First-principles data

crystal & space group & case & theory & result & observed \\
\hline
Ba$_{3}$Si$_{2}$B$_{6}$O$_{16}$ & P$\bar{1}$ & - & G0W0 with the Bethe-Salpeter equation (from r2SCAN) & theoretical optical gap by G0W0 and the Bethe-Salpeter equation 7.14 eV; energy of the lowest direct exciton by G0W0 and the Bethe-Salpeter equation 7.23 eV; theoretical binding energy of the exciton that the optical gap counts 1.54 eV & - \\
TeS$_{2}$ (tellurium disulfide) & Ama2 & - & r2SCAN+rVV10 & energy of formation 0.1 eV/atom & - \\
AuGeNbO$_{5}$ & P2$_{1}$/c & - & r²SCAN & density 7.79 g/cm³; energy above competing phases 102 meV/atom; cohesive energy 5.35 eV/atom & - \\
Ba3Y2P4 & C2/c & - & r²SCAN & energy of formation -1.5 eV/atom & - \\
HoY$_{3}$Cu$_{4}$Ge$_{4}$ & P6$_{3}$mc & - & r2SCAN+rVV10 & bulk modulus 87 GPa & - \\
alpha-trizinc bis(orthophosphate) & - & - & r²SCAN & volume 13 Å³/atom & volume 12.80 Å³/atom (diffraction) \\
Zr$_{4}$PtGa$_{3}$ & Amm2 & - & r²SCAN & volume 19 Å³/atom & - \\
Bi2SnSe4 & R-3m & - & r2SCAN+rVV10 & net moment 0.0 μB/atom & - \\
Zr3C & P-3m1 & - & r²SCAN & volume 19 Å³/atom & - \\
Tl$_{3}$In$_{2}$O$_{5}$(OH)$_{5}$(010) surface & Pmn2$_{1}$ & - & r2SCAN+rVV10 & surface energy 0.9 J/m2 & - \\
Nb4Fe7Sn & P-3m1 & double counting: fixed, bands: r2scan, kelvin: 600 & r2SCAN+DMFT at 600 K with a fixed double counting & magnetic ions' share of the states at the poorer edge of the gap by DMFT, taken as 0 if there is no gap or a wide band sets it 0.00 % & - \\
TiGeNbTe$_{4}$ & P$\bar{1}$ & - & r2SCAN+rVV10 & energy of formation -0.6 eV/atom & - \\